DFT results

Ta1 W2 [P-3m1, no. 164] / r2SCAN meta-GGA / magnetic moment 0.00 μB/atom
magnesium ditelluride [Pnnm, no. 58] / HSEsol / magnetic moment 0.00 μB/atom
CuBe2 [I4/mmm] / r2SCAN meta-GGA / magnetic moment 0.00 μB/atom
SrAuAl3 [I4mm] / r2SCAN meta-GGA / magnetic moment 0.00 μB/atom
Al2 O5 Si1 [Cmcm, no. 63] / r2SCAN meta-GGA / magnetic moment 0.00 μB/atom
B4 Co1 Li1 [Cmmm, no. 65] / r2SCAN meta-GGA / magnetic moment 0.00 μB/atom
Be4 Cu1 O5 [C2, no. 5] / r²SCAN+U (remark: the magnetic order is undecided) / magnetic moment 0.10 μB/atom
La5 Rh3 [I-4, no. 82] / r2SCAN meta-GGA / magnetic moment 0.00 μB/atom
F5 Pb1 Tb1 [P3m1, no. 156] / r2SCAN meta-GGA (remark: 4f moments left out) / magnetic moment 0.00 μB/atom
As1 Ba1 Na1 Se3 [P-3, no. 147] / r²SCAN+D3 / magnetic moment 0.00 μB/atom
Ni2 O4 Pt1 [Cmmm, no. 65] / r²SCAN+U / magnetic moment 0.00 μB/atom
Al1 Be1 N1 O3 Si1 [P2_1/m, no. 11] / DFT (PBEsol) / magnetic moment 0.00 μB/atom
C4 Ta1 Ti2 W1 [P2/m, no. 10] / r2SCAN meta-GGA / magnetic moment 0.00 μB/atom
Fe2 Mn1 O6 Tc1 [R3, no. 146] / r²SCAN+U / magnetic moment 0.20 μB/atom
Na3CaAg8 [R3m] / r2SCAN meta-GGA / magnetic moment 0.00 μB/atom
SiS2 [P4/nmm] / r2SCAN meta-GGA / magnetic moment 0.00 μB/atom
Ag1 Au1 O3 [C2, no. 5] / r²SCAN+rVV10 / magnetic moment 0.00 μB/atom
Cu14 Ga1 Ge1 [Amm2, no. 38] / r2SCAN meta-GGA / magnetic moment 0.00 μB/atom
phosphorus oxynitride [Cc, no. 9] / r2SCAN meta-GGA / magnetic moment 0.00 μB/atom
Ag1 Ge1 In1 Se4 [I-4, no. 82] / r²SCAN+rVV10 / magnetic moment 0.00 μB/atom
CsYAgTe3 [Cmcm] / optB86b-vdW / magnetic moment 0.00 μB/atom
C33 Si31 [P-43m, no. 215] / r2SCAN meta-GGA / magnetic moment 0.00 μB/atom
NbSbO4 [Pna21] / r²SCAN+rVV10 / magnetic moment 0.00 μB/atom
beryllium molybdate [P-43m, no. 215] / r2SCAN meta-GGA / magnetic moment 0.00 μB/atom
Cs2SnGeTe4 [P21/c] / r²SCAN+rVV10 / magnetic moment 0.00 μB/atom
K3CuO2F2 [Immm] / r²SCAN+rVV10 / magnetic moment 0.00 μB/atom
Ba1 H6 Ru2 [Fd-3m, no. 227] / r2SCAN meta-GGA / magnetic moment 0.00 μB/atom
F5 H5 Li2 Mg3 Rb2 [Immm, no. 71] / r²SCAN+rVV10 / magnetic moment 0.00 μB/atom
Mg2ZnO3 [I4/mmm] / r2SCAN meta-GGA / magnetic moment 0.00 μB/atom
Li3PoF [Pm-3m] / HSE06 hybrid DFT / magnetic moment 0.00 μB/atom
B4 Be5 W2 [Fmmm, no. 69] / DFT (PBEsol) / magnetic moment 0.00 μB/atom
Co3 Mn1 [I4/mmm, no. 139] / r2SCAN meta-GGA / magnetic moment 2.27 μB/atom [experiment: Co0.75Mn0.25 (alloy, Fm-3m): saturation moment per atom 0.5 μB (magnetisation)]